[rVV10] triclinic C16H12N2O8PtS4 [P-1]: volume per atom = 11 Å³ per atom; vs measured: volume = 11.49 Å³/atom (173 K, diffraction)
[DFT (PBEsol)] tetragonal neptunium tetrabromide [I4_1/amd], biaxial ε∥ = +0.75%, (100) plane (remark: doubtful): theoretical VBM–CBM gap = 0.0 eV
[EV93] LiLu2NbO6 [P21/c], +1.6% biaxial strain in the (010) plane: theoretical lowest direct band-gap energy E_dir = 3.845 eV
[DFT-LDA] Fe7Al [I4/mmm], +2.4% biaxial strain in the (001) plane: net magnetic moment μ = 1.6 μB/atom
[CHGNet 0.3.0 (machine-learned potential)] monoclinic InK4BrCl4 [Cm], biaxial ε∥ = -2.4%, (001) plane: volume per atom = 33 Å³ per atom
[vdW-DF3-opt2] gray As [R-3m], +2% uniaxial strain along [1-100], other dimensions held (remark: without LO-TO splitting): highest Γ-point phonon frequency = 238 cm^-1; vs measured: unstrained As (A7, R-3m): highest zone-centre phonon = 257 cm⁻¹ (A1g mode, approximate, Raman spectroscopy)
[PBEsol+DMFT] trigonal CoNb2 [P-3m1]: theoretical VBM–CBM gap = 0.0 eV
[MACE-MPA-0 (machine-learned potential)] KNaThCl6 [Cm]: volume per atom = 39 Å³ per atom
[DFT (PBEsol)] cubic AgPt7 [Fm-3m]: heat of formation = 0.0 eV atom⁻¹
[r2SCAN meta-GGA] tetragonal Mo2Co4ZrTa [P-4m2]: density of states within about 0.2 eV of the Fermi energy = 0.947 states/eV per atom
[PBEsol+DMFT] K2CdTiO4 [I-4], +2.25% shear strain between [001] and [110]: highest long-lived on-site d-electron moment in the paramagnetic (PM) phase = 0.037 Bohr magnetons, maximum instantaneous local moment of a d shell = 1.221 Bohr magnetons
[r2SCAN meta-GGA] trigonal InScSe2 [P-3m1], at the lattice parameters of ScInTe2: bulk elastic modulus = 18 GPa